DFT results

formula; space group; case; method; remark; V/N [Å³ per atom]; measured
CdZn3Se3Te; #25; under uniaxial strain of -1.2% in the [010] direction; r2SCAN-L; -; 25.7; -
Ca3Fe2CuO6; #12; -; PET-OMat-S (machine-learned potential); -; 12.5; -
TaMoW2; #10; -; SG4; -; 16.0; -
Sr2CuAg; #123; -; HSE06 hybrid DFT; -; 29.9; -
Sc2ZnIn; #225; -; SevenNet-0 (machine-learned potential); -; 20.9; -
CsP3; #140; -; r2SCAN meta-GGA; -; 38.1; -
Sr4Cl3FAt4; #121; -; BEEF-vdW; -; 33.9; -
ScMo5; #12; ε_biax = -1.5% in the (001) plane; SevenNet-0 (machine-learned potential); -; 17.0; -
SrPd2As2; #69; -; PET-OMAD-S (machine-learned potential); -; 19.5; -
W5Mo4; I4/mmm; -; optPBE-vdW; -; 16.1; -
HfZnIn2; P4/mmm; -; GGA-PBEsol; -; 19.3; -
1T-MoTe2; -; -; DFT-LDA; -; 24.0; MoTe2 (P63/mmc): volume = 24.96 Å³/atom (diffraction)
zircon-type ScVO4; #141; -; r2SCAN meta-GGA; -; 11.8; volume = 11.72 Å³/atom (diffraction)
NbMoW; #74; -; r2SCAN meta-GGA; -; 17.3; -
RbBrF2; P63/mmc; +1% biaxial strain in the (0001) plane; revTPSS; -; 28.4; -
BaMgGa2Al; #119; -; GGA-PBEsol; -; 23.2; -
TaMoCo4; #216; -; r2SCAN meta-GGA; doubtful: a missing or small moment may come from starting with too little spin, or none; 12.0; -
BeZnSTe; #160; under uniaxial strain of -0.8% in the [0001] direction; DFT-LDA; -; 20.1; -
ordered Si0.5Ge0.5; #187; -; PET-OMat-S (machine-learned potential); -; 22.0; -
ordered Mg0.75Zn0.25O; #215; under 4 GPa pressure; WC; -; 11.8; -
CuAu4Sn; C2/m; -; PET-OMAD-S (machine-learned potential); -; 17.1; -
GaBi; Fm-3m; -; HISS; -; 25.7; -
Cu2Al3; #164; under uniaxial strain of +2% in the [11-20] direction; HSE06 hybrid DFT; -; 14.9; -
CaBi2SnO6; #146; under 6 GPa pressure; GGA-PBEsol; -; 13.8; -